{"formula": "HfZr2MoC2N2", "sg": "Cm", "case": "+2.25% biaxial strain in the (001) plane", "xc": "DFT-r2SCAN", "maximum distance from C to its first-shell neighbors [Å]": 2.522, "lattice strain Δd/d0 of the (001) planes [%]": -1.697}
{"formula": "YSc2N3", "sg": "P-3m1", "case": "-4.5% biaxial strain in the (0001) plane", "xc": "RPBE", "computed band gap [eV]": 0.0}
{"formula": "Co₂Al₂WTi", "sg": "Pm", "xc": "PET-OMat-S (machine-learned potential)", "Hill-averaged shear modulus GH [GPa]": 110.0, "aggregate Young's modulus Y (VRH) [GPa]": 270.6, "Γ-point frequency of the computational cell's topmost phonon branch [cm^-1]": 568.6, "E − E(Imm2 ordering) [meV/atom]": 27.22}
{"formula": "zinc-blende InSb", "sg": "F-43m", "lab value": "volume = 33.98 Å³/atom (diffraction)", "xc": "DFT-PBEsol", "average volume per atom [Å^3/atom]": 35}
{"formula": "γ-Si3N4", "sg": "Fd-3m", "lab value": "band gap = 4.8 eV (cubic spinel, powder, soft X-ray absorption and emission spectroscopy)", "xc": "DFT-HSE06", "computed minimum direct energy gap [eV]": 4.705}
{"formula": "NiCoSi₄", "sg": "P4/mmm", "xc": "DFT-PBEsol", "density of states N(E) averaged over approximately EF ± 0.2 eV [states/eV per atom]": 0.178}
{"formula": "Nb₂SSe₃", "case": "atomically thin sheet", "xc": "DFT-PBE", "density of states N(E) averaged over approximately EF ± 0.2 eV [states/eV per atom]": 0.807}
{"formula": "In₂MgSi₂", "sg": "P4mm", "xc": "PET-OMat-S (machine-learned potential)", "minimum optical phonon frequency ω_min at the Γ point (imaginary modes negative) [cm^-1]": -28.10}
{"formula": "BiGa", "sg": "P6₃/mmc", "xc": "DFT (LDA)", "density [g cm⁻³]": 9.281, "avg. NN distance rNN [Å]": 2.929, "lattice parameter a [Å]": 3.984, "c [Å]": 7.253, "smallest separation between any bismuth atom and another atom [Å]": 2.929}
{"formula": "Cd2STe", "sg": "P3m1", "case": "P3m1 order with 38% unlike pairs", "xc": "DFT-r2SCAN", "ΔHf [eV atom⁻¹]": -0.6}
{"formula": "TiO₂-B", "case": "biaxially strained by +3% in the (001) plane", "xc": "SevenNet-l3i5 (machine-learned potential)", "strain-induced change in total energy [meV/atom]": 19.79, "mean in-plane stress σ∥ (positive = tensile) [GPa]": 8.018}
{"formula": "HfMgSb₂", "sg": "R3̄m", "case": "lattice fixed to that of MgHfBi₂", "xc": "DFT (LDA)", "density of states N(E) averaged over approximately EF ± 0.2 eV [states/eV per atom]": 0.338, "average Fermi velocity [10⁵ m/s]": 5.607}
{"formula": "MgGeNP", "sg": "P3m1", "case": "uniaxial strain ε = +1% along [112̄0]", "xc": "HSE06@PBE", "computed minimum direct energy gap [eV]": 2.742}
{"formula": "Sn₄Ge₂SeTe₅", "sg": "P3m1", "case": "+3% (0001) biaxial strain, out-of-plane dimension fixed", "xc": "SevenNet-0 (machine-learned potential)", "strain-induced change in total energy [meV/atom]": 11.48, "mean in-plane stress σ∥ (positive = tensile) [GPa]": 1.843}
{"formula": "cubic TiSrO₃", "case": "at p = 6 GPa", "xc": "DFT-PBE", "remark": "doubtful", "directionally averaged hole effective mass (harmonic mean) [m_e]": 1.125}
{"formula": "MnCrTl₂Cl₆", "sg": "P4/mmm", "case": "-3% [100] uniaxial strain, lateral dimensions fixed", "xc": "DFT-PBE", "magnetic moment per atom [μ_B/atom]": 0.9}
{"formula": "SnGeO₄", "sg": "P4̄2₁m", "xc": "PET-MAD-S 1.6+D3(BJ) (machine-learned potential)", "bulk modulus B [GPa]": 221}
{"formula": "zinc-blende CdTe", "sg": "F-43m", "case": "-2% biaxial strain in the (001) plane", "lab value": "unstrained CdTe (F-43m): volume = 34.01 Å³/atom (diffraction)", "xc": "DFT-r2SCAN", "average volume per atom [Å^3/atom]": 34}
{"formula": "W₂SSe₃", "sg": "P6̄m2", "case": "P6̄m2 ordering, 20% unlike pairs", "xc": "vdW-DF-C09", "remark": "doubtful: it includes the strain energy of another functional's geometry", "E − E(P3m1 ordering) [meV/atom]": 0.692}
{"formula": "cubic InN", "case": "biaxially strained by -2% in the (001) plane", "lab value": "unstrained InN (P63mc): volume = 15.39 Å³/atom (diffraction)", "xc": "DFT-PBEsol", "average volume per atom [Å^3/atom]": 15}
{"formula": "Zn₃Cd₃S₅Se", "sg": "Cm", "case": "+1% (001) biaxial strain, out-of-plane dimension fixed", "xc": "PBE0@PBE", "computed minimum direct energy gap [eV]": 3.015}
{"formula": "SnMgO₂", "sg": "P4mm", "xc": "vdW-DF-cx", "ΔHf [eV atom⁻¹]": -1.9}
{"formula": "half-Heusler PbNiHf", "xc": "DFT-PBE", "Hill-averaged shear modulus GH [GPa]": 64.83, "aggregate Young's modulus Y (VRH) [GPa]": 163.6, "C11 [GPa]": 210.6, "C12 [GPa]": 66.44, "C44 [GPa]": 60.40}
{"formula": "GeSiP₂", "sg": "P3m1", "case": "at p = 1 GPa", "xc": "GW (G0W0@PBE)", "computed band gap [eV]": 1.3}
{"formula": "BC8 Ge", "lab value": "Ge (Fd-3m): transverse speed of sound = 3.1 km/s (293 K); Ge (diamond, Fd-3m): Debye temperature = 374 K (300 K)", "xc": "Tersoff (force field)", "transverse sound velocity vt of the polycrystalline aggregate [km/s]": 2.560, "elastic Debye temperature θD [K]": 307.8}
{"formula": "Zn₂ScSe₃F", "sg": "P6̄m2", "xc": "DFT-PBEsol", "average volume per atom [Å^3/atom]": 17}
{"formula": "WN", "sg": "F-43m", "xc": "DFT-PBE", "remark": "doubtful", "average Fermi velocity [10⁵ m/s]": 4.700}
{"formula": "KLaTiO4", "sg": "P4/nmm", "case": "-1.6% biaxial strain in the (001) plane", "xc": "DFT (LDA)", "directionally averaged hole effective mass (harmonic mean) [m_e]": 3.606}
{"formula": "FeBiO₃", "sg": "R3m", "case": "lattice fixed to that of BiRuO₃", "xc": "DFT-PBE", "remark": "doubtful", "density of states N(E) averaged over approximately EF ± 0.2 eV [states/eV per atom]": 0.656, "spin polarisation of the electronic states near the Fermi level [%]": -58.35}
{"formula": "NiTe", "sg": "R3m", "lab value": "NiTe (P63/mmc): volume = 18.15 Å³/atom (diffraction)", "xc": "optB86b-vdW", "average volume per atom [Å^3/atom]": 19}
{"formula": "InBNAs", "sg": "P6̄m2", "xc": "PBE+D3(BJ)", "minimum optical phonon frequency ω_min at the Γ point (imaginary modes negative) [cm^-1]": -85.63}
{"formula": "ZrTiSi2", "sg": "Pmmm", "xc": "PET-OMAD-S (machine-learned potential)", "Hill-averaged shear modulus GH [GPa]": 48.95, "aggregate Young's modulus Y (VRH) [GPa]": 129.8, "Poisson's ratio (Voigt–Reuss–Hill average)": 0.326, "vL (polycrystal) [km/s]": 6.074, "transverse sound velocity vt of the polycrystalline aggregate [km/s]": 3.087, "elastic Debye temperature θD [K]": 410.7}